Simulation summary

r2SCAN gives wurtzite AlP (P6_3mc, #186) ((0001) in-plane biaxial strain of +1%) a V/N of 20.8 A^3/atom.

PET-OMat-S (machine-learned potential) gives trigonal CuNiCo (P3m1, #156) a V/N of 11.1 A^3/atom.

LDA predicts that orthorhombic Sn2Si2CGe3 (Amm2, #38) has a V/N of 20.5 A^3/atom.

Measurements on Pt2Si (I4/mmm) find a volume of 15.49 Å³/atom (diffraction). PET-OMat-S (machine-learned potential) predicts that hexagonal Pt2Si (P6_3/mmc, #194) has a V/N of 15.2 A^3/atom.

As measured, unstrained BiFeO3 (R3c) has a volume of 12.36 Å³/atom (296 K, diffraction). PBEsol gives rhombohedral BiFeO3 (R3c) (+0.75% biaxial strain in the (0001) plane) a V/N of 12.2 A^3/atom.

MACE-MPA-0 (machine-learned potential) gives orthorhombic Al2CuAg (Pmm2, #25) (under uniaxial strain of +4.5% in the [001] direction) a V/N of 15.4 A^3/atom.

Experimentally, In5Cl9 (R-3c) has a volume of 28.01 Å³/atom (diffraction). PBEsol predicts that rhombohedral In5Cl9 (R-3c, #167) has a V/N of 26.9 A^3/atom.

MACE-MPA-0 (machine-learned potential) predicts that hexagonal W3Nb2C2N3 (P-6m2, #187) has a V/N of 10.4 A^3/atom.

PBEsol predicts that tetragonal TiYKO4 (P4/nmm, #129) has a V/N of 13.2 A^3/atom.

When TiS2 (P-3m1) is measured, the volume is 19.14 Å³/atom (diffraction). PBE+D3(BJ) gives TiS2 (P-3m1) a V/N of 17.9 A^3/atom.

PET-OMAD-S+D3(BJ) (machine-learned potential) gives rhombohedral Al2Sc5N7 (R-3m, #166) (under uniaxial strain of +4.5% in the [11-20] direction) a V/N of 10.4 A^3/atom.

PBE+D3 predicts that trigonal AlGaN2 (P3m1, #156) ((0001) in-plane biaxial strain of +2%) has a V/N of 11.4 A^3/atom.

PBE predicts that Ruddlesden–Popper V2Sr3O7 has a V/N of 12.7 A^3/atom.

PBEsol predicts that Cu4O2SeS (P2) has a V/N of 14.2 A^3/atom.

PET-MAD-S 1.6+D3(BJ) (machine-learned potential) gives monoclinic Al3GaP3As (Cm, #8) a V/N of 20.7 A^3/atom.

PBEsol gives TiGeSi2O8 (Imm2) a V/N of 8.8 A^3/atom.

PET-OMat-S (machine-learned potential) gives rhombohedral Ga2In5P4As3 (R3m, #160) ((11-20) in-plane biaxial strain of +2%) a V/N of 26.9 A^3/atom.

PET-OMAD-S+D3(BJ) (machine-learned potential) gives tetragonal LiNaH2 (P4/mmm, #123) ((001) in-plane biaxial strain of +2%) a V/N of 10.6 A^3/atom.

CHGNet 0.3.0 (machine-learned potential) gives Be4CuAl (F-43m) (-3% biaxial strain in the (110) plane) a V/N of 9.4 A^3/atom.

PET-OMat-S (machine-learned potential) gives rhombohedral MnVSr3O8 (R3m, #160) ((0001) in-plane biaxial strain of +3%) a V/N of 15.1 A^3/atom.

PBE+D3 gives monoclinic Si3CO8 (C2, #5) a V/N of 11.5 A^3/atom.

PBEsol predicts that trigonal Mn2SrAs2 (P-3m1, #164) ((0001) in-plane biaxial strain of -1%) (remark: not the ground state) has a V/N of 19.4 A^3/atom.

As measured, unstrained SiC (F-43m) has a volume of 10.35 Å³/atom (diffraction). LDA predicts that 3C-SiC (F-43m) (+1.2% uniaxial strain along [001]) has a V/N of 10.2 A^3/atom.

PET-MAD-S 1.6 (machine-learned potential) gives cubic Ir4InLiO8 (F-43m, #216) ((001) in-plane biaxial strain of +2%) a V/N of 12.1 A^3/atom.

SevenNet-l3i5 (machine-learned potential) gives tetragonal Cd2STe (P4/mmm, #123) a V/N of 25.0 A^3/atom.

In experiments on PbMgLi2 (Fm-3m), the volume is 19.49 Å³/atom (diffraction). PET-MAD-S 1.6 (machine-learned potential) predicts that hexagonal PbMgLi2 (P6_3/mmc, #194) has a V/N of 22.6 A^3/atom.

LDA predicts that tetragonal ZrPCl (P-4m2, #115) (under 2 GPa pressure) has a V/N of 19.9 A^3/atom.

SevenNet-0 (machine-learned potential) predicts that ScPb2BiO6 (Amm2) has a V/N of 15.4 A^3/atom.

GFN1-xTB (tight binding) predicts that hexagonal MoTiSe4 (P-6m2, #187) (under uniaxial strain of +2% in the [0001] direction) (remark: doubtful: it relaxed to a cell whose proportions differ from the given one's by over 8%) has a V/N of 20.2 A^3/atom.

r2SCAN predicts that cubic Ti2SrBaO6 (Fm-3m, #225) ((001) in-plane biaxial strain of +2.4%) has a V/N of 12.8 A^3/atom.

PBEsol gives rhombohedral InBSb2 (R3m, #160) a V/N of 25.6 A^3/atom.

In experiments on unstrained TiN (Fm-3m), the volume is 9.49 Å³/atom (diffraction). r2SCAN gives rock-salt TiN (Fm-3m) (-1% uniaxial strain along [110]) a V/N of 9.5 A^3/atom.